Computed values

compound; symmetry; case; theory; mean atomic volume [Å^3/atom]; experiment
LiBiO3; C2/m; -; r2SCAN+rVV10; 13.2; -
PrNiH3; Cmcm; -; r²SCAN; 10.8; -
ScNi3Os3P4; P-6; -; GGA-PBEsol; 12.8; -
MnBrCl; P3m1; -; HSE06+D3; 23.9; -
AcPdBiSb; P4/nmm; -; r²SCAN; 28.9; -
Y2Co; I4/mcm; -; GGA-PBE; 23.4; -
C40 VSi2; -; -; r²SCAN; 12.5; volume 12.82 Å³/atom (diffraction)
ZrAl4; Imma; -; r²SCAN; 17.0; -
ZnW2S7; C2; -; r2SCAN+D4; 25.1; -
LuOs2BeC; Cmcm; -; r²SCAN; 13.8; -
LiCuMgCl4; Imma; -; r2SCAN+rVV10; 19.2; -
Ca2SbI; R-3m; -; r2SCAN+rVV10; 34.3; -
PbBi2O6; P312; -; r2SCAN+rVV10; 14.8; -
Al2Se3; Cc; no spin; HSE06+D3; 23.7; Al2Se3 (Cc): volume 24.63 Å³/atom (diffraction)
YNiGe2; Cmcm; -; r²SCAN; 17.6; -
ThZrIr2Sb2; Pmn21; -; r2SCAN+D4; 23.1; -
FrGaF4; P4/nmm; -; r²SCAN; 16.6; -
LaPd3Ga2; P6/mmm; -; r²SCAN; 18.3; -
SrPtBe; P63/mmc; -; r²SCAN; 21.0; -
PbCu2SiS4; Pmn21; no spin; r2SCAN+rVV10; 20.2; -
MgBH; R-3m; -; r²SCAN; 10.0; -
SrScSb; I4/mmm; -; r2SCAN+rVV10; 30.0; -
AcAlO3; Pm-3m; -; r²SCAN; 11.5; -
NdNiCuSi2; I-4m2; -; r²SCAN; 16.0; -
Hf2Al5; Cmcm; -; r²SCAN; 17.1; -
Ba5Nb2O10; C2; -; BEEF-vdW; 17.4; -
Rh3Te2; Cmcm; -; r²SCAN; 18.0; volume 17.70 Å³/atom (diffraction)
TaNb4Te2S2; Cm; -; r²SCAN; 19.1; -
TlCu27I28; P3; -; r2SCAN+rVV10; 27.4; -
Er3Cu4Sn4; Immm; -; r²SCAN; 20.1; -
GeS; P1; -; r2SCAN+D4; 21.7; GeS (Pnma): volume 20.54 Å³/atom (diffraction)
LaRh3; R-3m; -; r²SCAN; 18.1; volume 18.06 Å³/atom (diffraction)